Within vdW-DF3-opt2, MgSn3Te4 (I4/mmm) is found to have a V/N of 30.9 Å³ per atom. Within r2SCAN meta-GGA, beryllium aluminium oxide (BeAl<sub>2</sub>O<sub>4</sub>) (#155) is found to have a V/N of 13.7 Å³ per atom. Experiment gives BeAl2O4 (Pnma) a volume of 8.16 Å³/atom (diffraction). La<sub>3</sub>Se<sub>4</sub> (#220) was studied in r²SCAN+rVV10, where its V/N equals 26.6 Å³ per atom. As measured, it has a volume of 26.56 Å³/atom (diffraction). Within r2SCAN meta-GGA, Y<sub>6</sub>RuGa (#11) is found to have a V/N of 28.1 Å³ per atom. CaGa<sub>2</sub>SiO<sub>6</sub> (#2) was studied in r2SCAN meta-GGA, where its V/N equals 11.2 Å³ per atom. Within r2SCAN meta-GGA, MgHfH4 (R-3m) is found to have a V/N of 8.6 Å³ per atom. Within r²SCAN+rVV10, Lu2Ag2CdSe5 (C2/m) is found to have a V/N of 22.9 Å³ per atom. Within vdW-DF-cx, yttrium trichloride (YCl<sub>3</sub>) (#193) is found to have a V/N of 32.1 Å³ per atom. When YCl3 (C2/m) is measured, the volume is 31.05 Å³/atom (diffraction). Within r²SCAN+rVV10, KReP<sub>2</sub> (#194) is found to have a V/N of 18.9 Å³ per atom. Within r²SCAN+rVV10, BaPtH4 (Immm) is found to have a V/N of 13.9 Å³ per atom. Within r²SCAN+rVV10, La<sub>2</sub>H<sub>3</sub> (#166) is found to have a V/N of 17.1 Å³ per atom. Within r²SCAN+rVV10, Au3TaTe4 (P-43m) is found to have a V/N of 30.0 Å³ per atom. Hf<sub>2</sub>TcIr (#38) was studied in r2SCAN meta-GGA, where its V/N equals 17.8 Å³ per atom. tripotassium orthovanadate (K<sub>3</sub>VO<sub>4</sub>) (#198) was studied in r²SCAN+rVV10, where its V/N equals 17.2 Å³ per atom. Experiment gives K3VO4 (I-42m) a volume of 17.82 Å³/atom (diffraction). Ca5Au2Cd (I4/mcm) was studied in r²SCAN+rVV10, where its V/N equals 28.8 Å³ per atom. Within r²SCAN+rVV10, PdPtSi (I-4m2) is found to have a V/N of 15.2 Å³ per atom.